DFT results

Within PET-MAD-S 1.6 (machine-learned potential), WC (P63mc, no. 186) is found to have an elastic constant C44 of 17.49 GPa, a Poisson's ratio (Hill average) of 0.433, a longitudinal speed of sound in a polycrystal of 4.886 km/s, a transverse speed of sound in a polycrystal of 1.683 km/s and an elastic Debye temperature of 245.2 K. Measurements on WC (P-6m2) find a Poisson's ratio of 0.22 (298 K), a longitudinal speed of sound of 6.89 km/s (ultrasonic), a transverse speed of sound of 3980 m/s and a Debye temperature of 493 K (calorimetric).
Within DFT (r2SCAN), Pd is found to have an elastic constant C44 of 63.53 GPa, a Poisson's ratio (Hill average) of 0.397, a longitudinal speed of sound in a polycrystal of 4.526 km/s, a transverse speed of sound in a polycrystal of 1.874 km/s and an elastic Debye temperature of 256.2 K. Measurements on it find a C44 of 72 GPa (single crystal), a Poisson's ratio of 0.39 (polycrystal, 295 K), a longitudinal speed of sound of 4.54 km/s (fcc, 293 K), a transverse speed of sound of 1900 m/s (fcc) and a Debye temperature of 275 K (fcc, calorimetric, approximate).